Simulation summary

InB2NSb2 [P3m1] was studied in HSE06, where its average volume per atom equals 17.4 Å3/atom.
Experimentally, C28H16N2 (C2/c) at ambient pressure has a volume of 10.38 Å³/atom (190 K, diffraction). Within vdW-DF2, C28H16N2 [C2/c] (pressure: 3 GPa) is found to have an average volume per atom of 9.1 Å3/atom.
Within r²SCAN, KRbH2I4 [I422] (uniaxial strain ε = -1.5% along [100]) is found to have an average volume per atom of 36.4 Å3/atom.
Within PET-OMat-S (machine-learned potential), Ni3PtGe2 [P-6m2] is found to have an average volume per atom of 13.2 Å3/atom.
Within r²SCAN, Ti4PbZnN2 [P-6m2] ((0001) biaxial strain, ε = -0.8%) is found to have an average volume per atom of 13.9 Å3/atom.
Within GGA-PBEsol, Cu3CaSi2 [C2/m] is found to have an average volume per atom of 15.5 Å3/atom.
When InN (P63mc) is measured, the volume is 15.39 Å³/atom (diffraction). Within r²SCAN, wurtzite InN [P63mc] is found to have an average volume per atom of 15.6 Å3/atom.
Within MACE-MPA-0 (machine-learned potential), Co3Si [P63/mmc] is found to have an average volume per atom of 10.7 Å3/atom.
As measured, unstrained H8NC3Cl (P21/c) has a volume of 9.42 Å³/atom (296 K, diffraction). H8NC3Cl [P21/c] (uniaxial strain ε = +1.2% along [010]) was studied in MACE-MPA-0 (machine-learned potential), where its average volume per atom equals 10.5 Å3/atom.
Al4B3N6P [R3m] was studied in GGA-PBEsol, where its average volume per atom equals 9.4 Å3/atom.
Within LDA, HgAg2SiSTe3 [Cm] is found to have an average volume per atom of 27.2 Å3/atom.
Within PET-OMat-S (machine-learned potential), BiCrTe2 [R-3m] (pressure: 3 GPa) is found to have an average volume per atom of 27.9 Å3/atom.